Relaxed structures from a DFT study of BAs (F-43m) with Si on 3.12% of the As sites (1.1×10²¹ cm⁻³); periodic array of neutral dopants, at the undoped r2SCAN lattice

They can include metastable forms, forms that only their symmetry keeps from distorting, and reference structures, such as a clean host or a free molecule. Many lattices were held, and may come from another functional.

A doped cell (31 As, 32 B and 1 Si atoms), relaxed in r2SCAN on the undoped crystal's lattice:
64
Lattice="9.5689 0 0 0 9.5689 0 0 0 9.5689" pbc="T T T"
B 4.784 0.006 0.004
B 9.567 0.002 0.008
B 2.39 2.39 0.004
B 7.176 2.394 0.008
B 4.784 4.785 0.004
B 9.564 4.785 0.004
B 2.39 7.18 0.004
B 7.179 7.18 0.004
As 1.185 1.206 1.209
As 5.988 1.191 1.209
As 3.586 3.588 1.201
As 8.379 3.581 1.209
As 1.193 5.982 1.201
As 5.981 5.983 1.201
As 3.588 8.377 1.201
As 8.364 8.384 1.209
B 2.386 0.002 2.396
B 7.196 0.023 2.417
B 4.787 2.394 2.396
B 9.546 2.373 2.417
B 2.39 4.785 2.4
B 7.176 4.782 2.396
B 4.784 7.18 2.4
B 9.567 7.183 2.396
As 3.587 1.198 3.592
Si 8.371 1.198 3.592
As 1.185 3.581 3.584
As 5.988 3.581 3.599
As 3.587 5.983 3.591
As 8.372 5.983 3.592
As 1.185 8.384 3.599
As 5.988 8.384 3.585
B 4.787 0.002 4.788
B 9.546 0.023 4.767
B 2.386 2.394 4.787
B 7.196 2.373 4.766
B 4.784 4.785 4.784
B 9.567 4.782 4.787
B 2.39 7.18 4.784
B 7.176 7.183 4.787
As 1.185 1.191 5.975
As 5.988 1.206 5.975
As 3.588 3.588 5.981
As 8.364 3.581 5.975
As 1.193 5.983 5.982
As 5.981 5.982 5.982
As 3.586 8.377 5.982
As 8.379 8.384 5.975
B 2.39 0.006 7.179
B 7.175 0.002 7.176
B 4.784 2.39 7.179
B 9.567 2.394 7.176
B 2.39 4.785 7.179
B 7.179 4.786 7.179
B 4.784 7.18 7.179
B 9.564 7.18 7.179
As 3.587 1.198 8.376
As 8.371 1.198 8.376
As 1.193 3.588 8.377
As 5.981 3.588 8.375
As 3.587 5.983 8.376
As 8.372 5.983 8.376
As 1.193 8.377 8.375
As 5.981 8.377 8.377
